Simulation summary

HSE06@PBE predicts that trigonal ordered In₀.₅Ga₀.₅P (P3m1) has a calculated band gap of 1.5 eV. In the lab, In0.5Ga0.5P (alloy) shows a band gap of 1.99 eV (13 K, direct). LDA gives PbFCl-type ZrOS (-0.75% biaxial strain in the (001) plane) a calculated band gap of 0.5 eV. HSE06@PBE predicts that rhombohedral ZnCdLi₂F₆ (R3) (-1.5% biaxial strain in the (11-20) plane, other dimensions held) has a calculated band gap of 6.4 eV. WC predicts that cubic perovskite SnSrO₃ has a calculated band gap of 0.9 eV. As measured, SnSrO3 (Pnma) has a band gap of 4.1 eV. r2SCAN gives trigonal AlInNSb (P3m1) (+4.5% shear strain between [11-20] and [1-100]) a calculated band gap of 0.0 eV. HSEsol gives rhombohedral MoTiNa₂O₆ (R3) (-3% biaxial strain in the (0001) plane) a calculated band gap of 3.4 eV. HSE06@PBE predicts that trigonal Zn₅CdS₅Se (P3m1) (+2% biaxial strain in the (11-20) plane) has a calculated band gap of 1.9 eV. HSE03 predicts that trigonal Sn₇Ge₃Si₂ (P3m1) (-2.4% uniaxial strain along [1-100]) has a calculated band gap of 0.0 eV.